First-principles data

rhombohedral MgCdSSe (space group R3m, no. 160), +0.75% uniaxial strain along [0001]; PBEsol; volume 25.4 Å³/atom
tetragonal Ag2MgSiO4 (space group I-4, no. 82), at 4 GPa; WC; volume 12.5 Å³/atom
monoclinic ordered In0.8Al0.2N (space group Cm, no. 8); PBEsol; volume 14.3 Å³/atom
monoclinic Ta2NbW8 (space group C2/m, no. 12), at 1.5 GPa; MACE-MPA-0 (machine-learned potential); volume 16.5 Å³/atom
hexagonal Cr5Ge3C (space group P63/mcm, no. 193); PBEsol; volume 11.6 Å³/atom
Na2CuSnCl6 (space group R3); r2SCAN; volume 23.8 Å³/atom
Cs2K3AuO2Te (space group P-4m2); HSE06; volume 34.2 Å³/atom
hexagonal TaWIr6 (space group P-6m2, no. 187), -2% biaxial strain in the (0001) plane; r2SCAN; volume 14.3 Å³/atom
monoclinic CsBe2I5 (space group C2, no. 5); SCAN; volume 38.4 Å³/atom
orthorhombic AlB7N8 (space group Imm2, no. 44); r2SCAN+D3(BJ); volume 9.7 Å³/atom
triclinic C12H12Sb2S2 (space group P-1, no. 2), at 3 GPa; rVV10; volume 10.8 Å³/atom
hexagonal niobium ditelluride (space group P63/mmc, no. 194); rev-vdW-DF2; volume 26.4 Å³/atom; vs experiment: NbTe2 (C2/m): volume = 26.20 Å³/atom (diffraction)